| crystal | symmetry | functional | remark | volume [Å³/atom] | experimental value |
|---|---|---|---|---|---|
| Ca3Ge2O8Pb | C2, No. 5 | PBEsol | - | 14.4 | - |
| BaGeO3 | P212121 | PBEsol | - | 16.7 | - |
| AlCu2S2ScSe2 | C2, No. 5 | HSE06 | - | 21.5 | - |
| CoIrTi | P63/mmc, No. 194 | PBEsol | - | 12.8 | - |
| BaIn6Pt4 | I-42m, No. 121 | PBEsol | - | 22.5 | - |
| AgBiOS | P4/nmm, No. 129 | r2SCAN+D3(BJ) | - | 17.5 | - |
| orthorhombic CaTiO3 | Pnma | PBEsol | - | 11.1 | volume = 11.18 Å³/atom (diffraction) |
| CoFe5 | P-3m1, No. 164 | r2SCAN | - | 11.5 | - |
| Al4Rh3 | R-3m, No. 166 | r2SCAN | - | 14.6 | - |
| Cd3SeTe2 | Cc, No. 9 | PBEsol | - | 32.0 | - |
| AgRbS3 | C2/c, No. 15 | r2SCAN | - | 27.2 | - |
| MgFeAlO4 | Imma | optPBE-vdW | not the ground state | 10.2 | - |
| Al6La2Zn3 | P-62m, No. 189 | PBEsol | - | 19.7 | - |
| Se3TeW2 | P2/m, No. 10 | r2SCAN+D3(BJ) | - | 21.8 | - |
| Au2BiCu2Sn | I4mm, No. 107 | PBEsol | - | 18.7 | - |
| Ge2NaO6Sc | C2/c, No. 15 | PBEsol | - | 12.4 | volume = 12.38 Å³/atom (293 K, diffraction) |
| CuLaY2 | P4/mmm, No. 123 | PBEsol | - | 26.4 | - |
| Ni3Sn | Pmmn | r2SCAN | - | 12.6 | Ni3Sn (Fm-3m): volume = 13.37 Å³/atom (diffraction) |
| HfPt2S8Zr | P2/m, No. 10 | HSE06+D3 | - | 20.9 | - |
| Co4FeNi8 | C2/m, No. 12 | r2SCAN | - | 10.7 | - |
| CaF6Ti | Fm-3m, No. 225 | r2SCAN | - | 17.5 | CaF6Ti (R-3m): volume = 16.99 Å³/atom (diffraction) |
| PtRhSr4 | C2/c, No. 15 | SevenNet-l3i5 (machine-learned potential) | - | 33.5 | - |
| Cr4MnTi3 | Im-3m, No. 229 | r2SCAN | - | 12.8 | - |
| Al4Au8Ca3Sr | Imm2, No. 44 | PET-OMat-S (machine-learned potential) | - | 22.3 | - |